Calculated properties

monoclinic In3Ga2P3As2 in Cm, substitutional Si on the P site (site 3 of 3), substitution level 1/9 | PBE+D3(BJ) | calculated widest gap near the Fermi level: 0.281 eV | calculated gap between filled and empty levels: 0.000 eV
hexagonal ordered W0.75Mo0.25S2 in P-6m2 | PBE+D3(BJ) | calculated widest gap near the Fermi level: 0.833 eV | calculated gap between filled and empty levels: 0.833 eV [observed: W0.75Mo0.25S2 (alloy, P63/mmc): band gap = 2.27 eV (1 layer, 300 K, scanning tunnelling spectroscopy)]
Mg3Zn2O5 in R-3m, Ga substituting for Zn, 1 in 8 | PBEsol | calculated widest gap near the Fermi level: 2.123 eV | calculated gap between filled and empty levels: 0.000 eV
monoclinic YSc4InN6 in Cm | r2SCAN | calculated widest gap near the Fermi level: 1.048 eV | calculated gap between filled and empty levels: 1.048 eV
monoclinic BaGa4Se7 in Pc, substitutional I on the Se site (site 7 of 7), substitution level 1/14 | revPBE+D3(BJ) | calculated widest gap near the Fermi level: 1.132 eV | calculated gap between filled and empty levels: 0.000 eV [observed: undoped BaGa4Se7 (Pc): band gap = 2.64 eV]
zircon (ZrSiO4) | HSE06@PBE | calculated widest gap near the Fermi level: 6.870 eV | calculated gap between filled and empty levels: 6.870 eV [observed: band gap = 7.1 eV (estimate from synchrotron-excited luminescence spectra)]
antifluorite Li2S in Fm-3m, substitutional Cd on the Li site, substitution level 1/32 | PBE0@PBE | calculated widest gap near the Fermi level: 3.251 eV | calculated gap between filled and empty levels: 1.465 eV | net spin moment of the cell: 1 μB | largest spin moment on one atom: 0.160 μB
AlAs | PBE | calculated widest gap near the Fermi level: 1.498 eV | calculated gap between filled and empty levels: 1.498 eV [observed: band gap = 2.13 eV (zincblende, 300 K, indirect)]